DFT results

In the lab, MoSe2 (3-layer polytype, R3m) shows an optical gap of 1.51 eV (nanostructure, 2 layers, photoluminescence). With DD-RSH-CAM, we obtain for 3R-MoSe₂ (+1.5% uniaxial strain along [1-100]) a calculated band gap Eg of 1.4 eV.
Calculations on In3 Na3 S5 Se1 (No. 157) with evGW0@r2SCAN yield a calculated band gap Eg of 3.1 eV.
Calculations on ZrRh2Zn (Fm-3m) (on the lattice of TiRh2Zn) with r2SCAN yield a calculated band gap Eg of 0.0 eV.
Calculations on Mo7 Ti1 (No. 123) (-3% biaxial strain in the (001) plane, other dimensions held) with r2SCAN+rVV10 yield a calculated band gap Eg of 0.0 eV.
Calculations on Li1 Na7 S4 (No. 6) with HSE06 yield a calculated band gap Eg of 3.4 eV.
Experimentally, BeSe (F-43m) has a band gap of 4.2 eV. Calculations on BeSe (P-3m1) with MVS yield a calculated band gap Eg of 3.9 eV.
With r2SCAN, we obtain for Al3 In2 P4 Sb1 (No. 1) a calculated band gap Eg of 1.8 eV.
Calculations on In1 Rh2 Y3 (No. 123) with r2SCAN+SOC yield a calculated band gap Eg of 0.0 eV.